DFT results

LDA gives B2 NiTi (Pm3̄m) a volume of 13 Å³ per atom. When NiTi (P21/m) is measured, the volume is 13.70 Å³/atom (diffraction).

PW91 gives CdZnSSe (P3m1) a volume of 25 Å³ per atom.

GGA-PBEsol gives Si5Ge2Sn3 (Cm) (+1% biaxial strain in the (001) plane) a volume of 25 Å³ per atom.

PBEsol+SOC gives SnGeSe2 (R-3m) (-1% biaxial strain in the (0001) plane) a volume of 24 Å³ per atom.

GGA-PBE gives BaFeF₄ (Cmc2₁) (no spin) a volume of 15 Å³ per atom. Experiment gives BaFeF4 (Cmc21) a volume of 15.33 Å³/atom (diffraction).

GGA-PBE gives PbSnSSe (P4/mmm) (+1% uniaxial strain along [110]) a volume of 28 Å³ per atom.

SevenNet-l3i5 (machine-learned potential) predicts that AgCuGeTe₃ (Cm) has a volume of 30 Å³ per atom.

GGA-PBEsol gives Gd₂Au₂GaSb (P6̄m2) a volume of 22 Å³ per atom.

r²SCAN gives Pb₂ZrSnO₆ (Imm2) a volume of 14 Å³ per atom.

Tersoff (force field) predicts that Ge (Cmcm) has a volume of 25 Å³ per atom. Measurements on Ge (Fd-3m) find a volume of 22.63 Å³/atom (diffraction).

PET-OMat-S (machine-learned potential) gives BaHfSb₂ (I4/mmm) a volume of 32 Å³ per atom.

rigid-ion Morse (force field) gives SnGeO4 (Pnc2) a volume of 11 Å³ per atom.

GGA-PBEsol predicts that Ag₃Cd (Pnnm) (-0.5% biaxial strain in the (100) plane) has a volume of 17 Å³ per atom.

LDA predicts that CuAlSiSe4 (I-4) (+3% biaxial strain in the (001) plane) has a volume of 23 Å³ per atom.

LDA predicts that L12 yttrium trialuminide has a volume of 18 Å³ per atom.

PET-OMat-S+D3(BJ) (machine-learned potential) predicts that BaLaBiCl₈ (C2) (+2% uniaxial strain along [010]) has a volume of 26 Å³ per atom.

r²SCAN gives Be12Pt (I4/mmm) a volume of 8 Å³ per atom.

CHGNet 0.3.0 (machine-learned potential) gives ScGaO₃ (R32) (-1% biaxial strain in the (0001) plane) a volume of 11 Å³ per atom.

MACE-MPA-0 (machine-learned potential) predicts that olivine lithium iron arsenate has a volume of 12 Å³ per atom.

PET-OMAD-S (machine-learned potential) gives HfPbSi₄N₈ (Pm) a volume of 12 Å³ per atom.

GGA-PBE gives Mn4Fe8GeSi3 (R3m) a volume of 11 Å³ per atom.

GFN1-xTB (tight binding) gives Pb₂SiSe₄ (P2₁/c) (+0.75% biaxial strain in the (001) plane) a volume of 26 Å³ per atom. In experiments on unstrained Pb2SiSe4 (P21/c), the volume is 27.97 Å³/atom (diffraction).

GGA-PBE gives CrFe2V2Si3 (Ibam) a volume of 12 Å³ per atom.

PBE+D3 predicts that RbK₅Cl₆ (C2/m) (+2.25% biaxial strain in the (100) plane) has a volume of 34 Å³ per atom.

MACE-MPA-0+D3(BJ) (machine-learned potential) gives 3R-MoSSe (R3m) a volume of 19 Å³ per atom.

PET-OMAD-S+D3(BJ) (machine-learned potential) predicts that HfAsI (P3m1) (+2% biaxial strain in the (0001) plane) has a volume of 26 Å³ per atom.

PET-OMAD-S (machine-learned potential) gives Mg₄HfSnSi₂N₈ (P1) a volume of 12 Å³ per atom.

PET-MAD-S 1.6 (machine-learned potential) predicts that cinnabar-type mercury telluride has a volume of 33 Å³ per atom. In experiments on HgTe (F-43m), the volume is 33.70 Å³/atom (diffraction).

GGA-PBEsol predicts that bcc chromium has a volume of 11 Å³ per atom. Experiment gives it a volume of 11.99 Å³/atom (diffraction).

PET-MAD-S 1.6 (machine-learned potential) predicts that CdZn₆Se₃Te₄ (R3m) (+2% biaxial strain in the (0001) plane) has a volume of 28 Å³ per atom.

LDA predicts that RbKH4N2 (Pm) (-1.5% uniaxial strain along [100]) has a volume of 13 Å³ per atom.

GGA-PBE gives rock-salt NbC (Fm-3m) a volume of 11 Å³ per atom. As measured, it has a volume of 11.16 Å³/atom (diffraction).